Computed values

rVV10 gives InGeCrF6 in P3, #143 (+0.75% [11-20] uniaxial strain) a volume of 16.4 Å³ per atom.
DFT (PBEsol) gives InCuScY in F-43m, #216 a lowest optical phonon at the zone centre (negative if imaginary) of 50.39 cm⁻¹.
rMS-RPBEl gives Mg2SiGeSe6 in R3 (remark: doubtful: the cell isn't fully relaxed) a formation energy of -0.50 eV per atom.
Experimentally, BaNiO3 (P63mc) has a volume of 13.20 Å³/atom (diffraction). PET-OMAD-S (machine-learned potential) gives barium nickelate in P63mc, #186 (remark: doubtful) a volume of 13.0 Å³ per atom.